Calculated properties

Within TPSS, Ba2ZrSi2O8 (P4bm) is found to have a calculated direct band gap of 4.796 eV. melonite (NiTe2) was studied in DFT-LDA, where its lowest ω_opt(Γ) (< 0 if imaginary) equals 87.92 cm⁻¹. In experiments on unstrained PbTiO3 (P4mm), the density is 7.94 g/cm³. In experiments on unstrained PbTiO3 (tetragonal perovskite type, P4mm), a = 3.896, c = 4.136 Å. tetragonal PbTiO3 (P4mm) ((001) plane strained biaxially by +2%) was studied in GGA-PBE, where its unit-cell edge length a equals 3.919 angstrom, its cell length c equals 4.531 angstrom, its crystallographic density Dx equals 7.233 g/cc, its average nearest-neighbor distance equals 2.003 angstrom, its distance from titanium to the closest atom in its first coordination shell equals 1.745 angstrom and its first-shell Ti bond distance (max.) equals 1.745 angstrom. SnNbH4 (R-3m) was studied in PET-OMat-S (machine-learned potential), where its C44 equals 2.94 GPa. In the lab, unstrained BaZrO3 (Pm-3m) shows a band gap of 5.1 eV (powder, UV-vis diffuse reflectance). cubic perovskite BaZrO3 (+0.8% uniaxial deformation along [111]) was studied in GW (G0W0@LDA), where its calculated energy gap equals 4.87 eV. Within MACE-MPA-0 (machine-learned potential), Sn4GeSeTe4 (R3m) is found to have a cell volume per atom of 31.3 Å³ per atom. LiCo2O4 (Imma) was studied in PET-OMat-S (machine-learned potential) (remark: not the ground state), where its lowest ω_opt(Γ) (< 0 if imaginary) equals 148.7 cm⁻¹. Within GGA-PBE, TaNbP2 (P3m1) is found to have a formation energy from the elements of -0.16 eV per atom. InAl5N6 (R3) was studied in GGA-PBE, where its calculated energy gap equals 2.83 eV. As measured, SiC (3C, F-43m) has a smallest direct gap of 5.8 eV (X5v-X1c critical point transition, assigned with band calculation, reflectivity). Within HSE06 hybrid DFT, 2H-SiC is found to have a calculated direct band gap of 5.155 eV. CoCu5 (P4/mmm) was studied in MACE-MPA-0 (machine-learned potential), where its G_VRH equals 52.09 GPa, its polycrystalline Young's modulus (Hill) equals 138.8 GPa, its C11 equals 238.5 GPa, its C12 equals 60.82 GPa, its C13 equals 115.6 GPa and its C33 equals 180.5 GPa. LuInO2Se (P2/m) (under 10 GPa) was studied in GGA-PBEsol, where its cell volume per atom equals 16.1 Å³ per atom.